First-principles data

## B2 Mn5 Si1 in I4/mcm, No. 140
r2SCAN results
volume per atom: 10.1 A^3/atom

## alpha-NaAlO2
r2SCAN results
volume per atom: 9.4 A^3/atom

## In1 Ru2 Th2 in Cmmm, No. 65
PBEsol results
volume per atom: 22.9 A^3/atom

## As1 Zr2 in I4/mmm, No. 139
r2SCAN+rVV10 results
volume per atom: 19.6 A^3/atom

## C6 Ge5 Hf12 Pb1 in P-62m, No. 189
r2SCAN results
volume per atom: 16.2 A^3/atom

## Al1 Mn2 V1 in Fm-3m, No. 225
r2SCAN results
volume per atom: 13.9 A^3/atom

## Al6 As4 S2 Se2 Zn1 in I-4m2, No. 119
r2SCAN+rVV10 results
volume per atom: 22.8 A^3/atom

## Al1 C3 Li1 Si2 in Cmc21, No. 36
r2SCAN results
volume per atom: 10.0 A^3/atom

## C6 Cs1 in R-3m, No. 166
r2SCAN+rVV10 results
volume per atom: 13.4 A^3/atom

## Nb4 O13 W1 in P1, No. 1
r2SCAN results
volume per atom: 12.1 A^3/atom

## Ag1 In2 Th5 in I4/mcm, No. 140
r2SCAN results
volume per atom: 29.6 A^3/atom

## Ca1 Ni1 Pt4 in P-6m2, No. 187
r2SCAN results
volume per atom: 17.4 A^3/atom

## Ga4 Ge3 N10 Zn3 in P21, No. 4
HSE06 results
volume per atom: 11.3 A^3/atom

## Ni10Ir5OsTe32 in C2
r2SCAN results
volume per atom: 24.4 A^3/atom

## kotoite-type Mg3(BO3)2
HSE06 results
volume per atom: 9.3 A^3/atom
observed: volume = 9.29 Å³/atom (diffraction)

## LiB6 in Pm-3m
r2SCAN results
volume per atom: 10.1 A^3/atom

## As1 S1 W1 in R-3m, No. 166
vdW-DF-cx results
volume per atom: 18.3 A^3/atom

## Mn1 Ni1 in Pnma, No. 62
r2SCAN results
volume per atom: 11.9 A^3/atom
observed: Mn1 Ni1 (P4/mmm): volume = 11.89 Å³/atom (diffraction)

## Al1 Ga4 La2 Lu1 O12 in Ibca, No. 73
r2SCAN results
volume per atom: 12.1 A^3/atom

## Ca3TeO6 in R-3
PBEsol results
volume per atom: 14.0 A^3/atom

## O5 Se1 Te1 in P-1, No. 2
r2SCAN+D4 results
volume per atom: 14.4 A^3/atom

## Cl1 Ho1 O1 in P4/nmm, No. 129
r2SCAN+rVV10 results
volume per atom: 16.2 A^3/atom
observed: volume = 16.68 Å³/atom (diffraction)

## C3 Hf2 U1 in P-3m1, No. 164
r2SCAN results
volume per atom: 13.5 A^3/atom

## O40 P7 Ti5 W4 in P1, No. 1
r2SCAN+U results
volume per atom: 13.8 A^3/atom